Ba2RuInO6 (Fm-3m), (111) plane strained biaxially by +0.5% by B1WC (remark: not the ground state) -> max. atomic spin moment m_s 2.026 μB
β-Co2As2O7 (C2/m), at 10 GPa by HSE06 -> max. atomic spin moment m_s 2.696 μB
CdMnS2 (Pmm2) by PBEsol+SOC (remark: not the ground state) -> max. atomic spin moment m_s 4.344 μB, largest magnitude of the atomic orbital moment μ_L 0.003 μB
RbCrS2 (R3m), (10-10) biaxial strain, ε_∥ = +2%, ε_⊥ = 0 by PBEsol0 -> max. atomic spin moment m_s 3.042 μB, energy relative to the unstrained structure 7.657 meV/atom, ⟨σ_∥⟩ (tension positive) 2.809 GPa
NaNiO2 (P2_1/c), under +1.5% shear between [100] and [010] by r²SCAN -> max. atomic spin moment m_s 0.865 μB, energy relative to the unstrained structure 0.431 meV/atom, shear stress τ 0.948 GPa; vs experimental value: unstrained NaNiO2 (monoclinic Jahn-Teller distorted layered structure, C2/m): ordered moment = 1 μB (powder, for Ni, neutron diffraction)
Ba2LaFeO6 (Fm-3m) by r²SCAN (remark: not the ground state) -> max. atomic spin moment m_s 2.567 μB
NiY2GeO6 (R-3) by PBEsol+U -> max. atomic spin moment m_s 1.741 μB
Ag2FeInO4 (C2/m) by N12 -> max. atomic spin moment m_s 3.537 μB
Cd5Mn3Se4Te4 (R3m), fixed Cd5Zn3Se4Te4 cell by r²SCAN -> max. atomic spin moment m_s 4.557 μB
Fr2MoCuI6 (Fm-3m) by PBE0 (remark: not the ground state) -> max. atomic spin moment m_s 2.611 μB
Mn2Cd2SSe3 (R3m) by HSEsol (remark: not the ground state) -> max. atomic spin moment m_s 4.651 μB
BaMnWO6 (P312), +2% uniaxial strain along [11-20] by WC -> max. atomic spin moment m_s 2.650 μB
BaCoAsO6 (P312) by PBEsol+SOC -> max. atomic spin moment m_s 1.184 μB, largest magnitude of the atomic orbital moment μ_L 0.037 μB
TiCrNiAl (F-43m), uniaxial strain ∥ [001]: +2.4%, transverse dimensions constant by LAK -> max. atomic spin moment m_s 3.747 μB
CsLiMnTe2 (I-4m2), (001) plane strained biaxially by +1.6% by HSEsol (remark: not the ground state) -> max. atomic spin moment m_s 4.629 μB, energy relative to the unstrained structure 2.190 meV/atom, ⟨σ_∥⟩ (tension positive) 0.675 GPa
Li3RhO4 (Cmmm) by LDA -> max. atomic spin moment m_s 0.892 μB
GdCuOSe (P4/nmm), +1.5% axial strain in the [100] direction by PBEsol+SOC -> max. atomic spin moment m_s 6.720 μB, largest magnitude of the atomic orbital moment μ_L 0.027 μB
CaVZnF6 (P312), (0001) plane strained biaxially by +2.4% by LDA+U -> max. atomic spin moment m_s 2.637 μB
LiCo2GaO4 (I-42m) by PBEsol+SOC -> max. atomic spin moment m_s 2.303 μB, largest magnitude of the atomic orbital moment μ_L 0.178 μB
AgFeO2 (I-42d) by PBEsol -> max. atomic spin moment m_s 3.300 μB
NaCrTiS4 (Cm), at 10 GPa by HSE06 -> max. atomic spin moment m_s 2.817 μB
MgLa2VO6 (R-3) by HSE06 -> max. atomic spin moment m_s 0.834 μB
NiAgC4N4 (Cmcm) by r2SCAN+rVV10 -> max. atomic spin moment m_s 0.564 μB
Fr2MoAgI6 (Fm-3m) by r²SCAN -> max. atomic spin moment m_s 2.572 μB